{"formula": "bcc molybdenum (111) surface", "case": "3.6 Å thin film", "expt.": "bulk Mo (Im-3m): band gap 0 eV (a metal, no gap)", "xc": "PBEsol", "calculated band gap [eV]": 0.00}
{"formula": "orthorhombic NbTaTi2O8", "sg": "Immm", "xc": "PBEsol", "calculated band gap [eV]": 0.00}
{"formula": "beta-moly disilicide", "xc": "rSCAN", "calculated band gap [eV]": 0.15}
{"formula": "monoclinic CuCo3", "sg": "C2/m", "xc": "LDA", "calculated band gap [eV]": 0.00}
{"formula": "InAlSb2", "sg": "R3m", "xc": "PBE", "calculated band gap [eV]": 0.18}
{"formula": "hafnium(IV) oxide", "case": "(001) film, thickness t ≈ 10 Å", "xc": "r2SCAN", "calculated band gap [eV]": 4.18}
{"formula": "β-gallium monosulfide", "case": "sheet, 4 ML", "expt.": "GaS (hexagonal layered, P63/mmc): optical gap 3.02 eV (few layers, film, 2 layers, UV-visible absorption spectroscopy)", "xc": "HSE06", "calculated band gap [eV]": 2.52}
{"formula": "WC-type tantalum(III) nitride", "expt.": "TaN (ε, hexagonal, P-62m): band gap 0 eV (a metal, no gap)", "xc": "r²SCAN+D3(BJ)-ATM+SOC", "calculated band gap [eV]": 0.00}
{"formula": "Cs4AgAu3O4", "sg": "Fmm2", "xc": "HSE06@PBE", "calculated band gap [eV]": 2.65}
{"formula": "orthorhombic InSc4N5 (010) surface", "sg": "Immm", "case": "4.6 Å thin film", "xc": "PBE", "calculated band gap [eV]": 1.05}
{"formula": "monoclinic SnGeS2Se2", "sg": "C2/m", "case": "sheet, 1-layer slab", "xc": "HSE06@PBE", "calculated band gap [eV]": 0.90}
{"formula": "TaSiAs", "sg": "P4/nmm", "case": "(100) surface, 8.7 Å film", "xc": "rVV10", "calculated band gap [eV]": 0.00}
{"formula": "Sn2Pt2S3Se5", "sg": "Pm", "case": "sheet, 1 layer", "xc": "rVV10", "calculated band gap [eV]": 1.31}
{"formula": "orthorhombic Zr2SrBaO6", "sg": "Amm2", "xc": "TPSS", "calculated band gap [eV]": 3.41}
{"formula": "triclinic GaIn2AlP3As", "sg": "P1", "xc": "PBE0@PBE", "calculated band gap [eV]": 2.34}
{"formula": "NbWTe4", "sg": "Cm", "xc": "vdW-DF-C09", "calculated band gap [eV]": 0.00}